DFT results

- BaAgSb in P-6m2: r²SCAN+rVV10 formation energy relative to the convex hull 11 meV atom⁻¹, cohesive energy Ec 3.64 eV/atom, theoretical density 6.50 g/cm³, formation energy with SOC -0.915 eV/atom
- Pd8B2Sb in C2/m: DFT (r2SCAN) 450 nm reflectance 51 %, 550 nm reflectance 56 %, 633 nm reflectance 61 %, 650 nm reflectance 62 %
- Sc5ZrSb6 in C2/m: r²SCAN+rVV10 450 nm reflectance 45 %, 550 nm reflectance 44 %, 633 nm reflectance 45 %, 650 nm reflectance 45 %
- Al1 C2 Sb1 Ti4 in P-6m2: DFT (r2SCAN) stiffness matrix element C11 275 GPa, stiffness matrix element C12 94.6 GPa, stiffness matrix element C13 72.7 GPa, stiffness matrix element C33 277 GPa, stiffness matrix element C44 105 GPa
- Nb2 O5 in P2_12_12_1: DFT (r2SCAN) electron effective mass mn* (density of states) 7.2 mₑ, NC (300 K) 4.9e+20 cm⁻³, energy distance from the lowest conduction band to the next 0.00 eV, effective mass of a hole (m*h) 4.2 mₑ, hole DOS effective mass 6.2 mₑ, hole effective density of states (Nv) at room temperature 3.9e+20 cm⁻³
- NiTi6N3 in P21/m: DFT (r2SCAN) ε2^inter(0.5 eV) 61, ε2^inter(0.75 eV) 50, ε2^inter(1 eV) 41, ε2^inter(1.25 eV) 30, ε2^inter(1.5 eV) 24, ε2^inter(2 eV) 20
- Au5 In1 Y4 in P4/mmm: DFT (r2SCAN) mean Bader atomic volume of yttrium 15.3 Å^3, mean Bader atomic volume of gold 28.7 Å^3, mean Bader atomic volume of indium 20.5 Å^3
- As2 Cu2 O7 in C2/m: r²SCAN+U Néel temperature 31 K, T_MFA 51 K, Weiss constant θ -53 K, magnon energy bandwidth 29 meV, max. magnon speed 17 km/s, min. magnon speed 0.52 km/s; vs expt.: As2 Cu2 O7 (C2/c): Néel temperature = 10 K (roughly, from the magnetic susceptibility, on a single crystal)
- C1 Hf1 In1 Ti1 in P-6m2: DFT (r2SCAN) occupied In 5p band centre relative to EF -2.66 eV, C 2p orbital occupancy per atom 3.3, occupied C 2p band centre relative to EF -3.53 eV
- Ga2 Ru1 Y6 in P-62m: DFT (r2SCAN) V/N 26 Å^3/atom
- SrNiOS in P4/nmm: DFT (r2SCAN) V/N 17 Å^3/atom
- Al1 Ta6 W1 in Pm-3: DFT (r2SCAN) ε2^inter(3 eV) 18, ε2^inter(5 eV) 11
- Ca3GeTe4 in Pmn21: hybrid DFT (HSE06) calculated energy gap 2.0 eV
- Sb1 Sn3 Zr5 in P6_3/mcm: DFT (r2SCAN) Drude plasma energy ħΩ_p 2.73 eV, square root of the mean-square Fermi velocity 3.97 ×10⁵ m/s, ρλ 27.7 ×10⁻¹⁶ Ω m², minimum plasma energy ħω_p 2.07 eV, ωp,max 3.72 eV, product of resistivity and electron mean free path along the most favourable axis 15.8 ×10⁻¹⁶ Ω m²
- Fe1 Ga12 Y4 in Im-3m: DFT (r2SCAN) V/N 18 Å^3/atom; vs expt.: volume = 18.48 Å³/atom (298 K, diffraction)
- Ce1 La2 Na3 S6 in C2/m: r²SCAN+rVV10 energy separation to the next valence band of the same spin 2.02 eV, energy separation between the spin-up and spin-down valence-band maxima 2.01 eV